DFT results

In experiments on SSc (Fm-3m), the volume is 17.23 Å³/atom (diffraction). With PET-OMat-S (machine-learned potential), we obtain for B1 SSc a volume of 17.8 Å³ per atom.
Experiment gives bulk Cu (phase not stated) a band gap of 0 eV (a metal, no gap). Calculations on the (0001) surface of hcp Cu in P63/mmc (10.3 Å film) with revPBE yield a calculated band gap of 0.00 eV.
Calculations on the (100) surface of Cd5Se3Te2 in Imm2 (9.0 Å film) with PBEsol+D3(BJ) yield an ionization potential of 5.62 eV.
Calculations on Al2AsGa2N3 in Cm with PBE yield a volume of 13.8 Å³ per atom.